DFT results

| Crystal | Space group | System | Functional | Result | experimental value |
|---|---|---|---|---|---|
| trigonal GaSbSe2Te | P3m1 | - | HSE06+D3(BJ) | average DOS within approximately ±0.2 eV of the Fermi level 0.070 states/eV per atom | - |
| cubic TaCo4Cu | F-43m | biaxially strained by +3% in the (001) plane | BEEF-vdW | average DOS within approximately ±0.2 eV of the Fermi level 1.297 states/eV per atom; spin polarization around the Fermi energy -54.51 %; maximum local spin moment 0.918 Bohr magnetons | - |
| tetragonal CeBiTe | P4/nmm | - | DFT (PBEsol) | average DOS within approximately ±0.2 eV of the Fermi level 3.437 states/eV per atom; spin polarization around the Fermi energy 85.73 %; maximum local spin moment 0.692 Bohr magnetons | - |
| tetragonal TiCo2Sn | P4/mmm | (001) in-plane biaxial strain of +1%, no out-of-plane cell relaxation | mBEEF | average DOS within approximately ±0.2 eV of the Fermi level 0.238 states/eV per atom; Fermi-surface average of v_F 5.046 10⁵ m/s; spin polarization around the Fermi energy 48.82 %; maximum local spin moment 1.323 Bohr magnetons | unstrained TiCo2Sn (Fm-3m): ordered moment = 1.03 μB (for Co, Moment per Co) |
| CuAuSn | I4/mmm | +3% biaxial strain in the (001) plane | hybrid DFT (HSE06) | average DOS within approximately ±0.2 eV of the Fermi level 0.270 states/eV per atom; average in-plane stress (σ_xx + σ_yy)/2 (tensile > 0) 3.316 GPa | - |
| tetragonal CrNbF6 | P4/mmm | ISPIN = 1 | optB88-vdW | average DOS within approximately ±0.2 eV of the Fermi level 1.256 states/eV per atom; energy difference ΔE relative to the ferromagnetically initialised solution 1635 meV per Cr atom | - |
| hexagonal Sc6RuSe2 | P-62m | - | WC | average DOS within approximately ±0.2 eV of the Fermi level 1.005 states/eV per atom | - |
| orthorhombic Sr2Cr2O5 | Pmmm | - | optPBE-vdW | average DOS within approximately ±0.2 eV of the Fermi level 0.620 states/eV per atom; spin polarization around the Fermi energy 88.22 %; maximum local spin moment 2.189 Bohr magnetons | - |